First-principles data

r²SCAN run on AuVO4 (space group C2/c) finished: elastic shear modulus = 45 GPa, Young's modulus E = 114 GPa
r²SCAN+U run on Ce5AsTe2F8 (space group R3m) finished: elastic shear modulus = 38 GPa, Young's modulus E = 99 GPa
r²SCAN+rVV10 run on Cs2AgCuO4 (space group Amm2) finished: elastic shear modulus = 12 GPa, Young's modulus E = 33 GPa
r²SCAN+rVV10 run on sulfuric anhydride (SO3) (space group P21/c) finished: elastic shear modulus = 11 GPa, Young's modulus E = 28 GPa
r²SCAN run on Th3Ir2AuGa3 (space group P-62m) finished: elastic shear modulus = 53 GPa, Young's modulus E = 140 GPa
r²SCAN run on LiNi3AlO5 (space group Cm) finished: elastic shear modulus = 109 GPa, Young's modulus E = 274 GPa
r²SCAN run on Ti6Pd2Cd (space group I4/mmm) finished: elastic shear modulus = 56 GPa, Young's modulus E = 148 GPa
r²SCAN run on Cr3Ni (space group Pm-3m), spin-paired calculation finished: elastic shear modulus = 76 GPa, Young's modulus E = 208 GPa
r²SCAN run on Ti3CN (space group C2/m) finished: elastic shear modulus = 132 GPa, Young's modulus E = 323 GPa
r²SCAN+rVV10 run on BaTeO3 (space group P21/m) finished: elastic shear modulus = 26 GPa, Young's modulus E = 67 GPa
r²SCAN+rVV10 run on cadmium(II) chloride (CdCl2) (space group P63mc) finished: elastic shear modulus = 11 GPa, Young's modulus E = 30 GPa
GGA-PBE run on VMoBC (space group Cmcm) finished: elastic shear modulus = 167 GPa, Young's modulus E = 421 GPa
r²SCAN+rVV10 run on Na4SiSe4 (space group P-421c) finished: elastic shear modulus = 8.2 GPa, Young's modulus E = 22 GPa
GGA-PBE run on C16 Zr2Ni (space group I4/mcm) finished: elastic shear modulus = 20 GPa, Young's modulus E = 56 GPa; vs lab value: Zr2Ni (I4/mcm): Young's modulus 76.82 GPa (polycrystal, film, nanoindentation)
r²SCAN run on YTa3C4 (space group P4/mmm) finished: elastic shear modulus = 202.6 GPa, Young's modulus E = 488 GPa
r²SCAN+rVV10 run on Cu3Cl4 (space group I-42m) finished: elastic shear modulus = 10 GPa, Young's modulus E = 28 GPa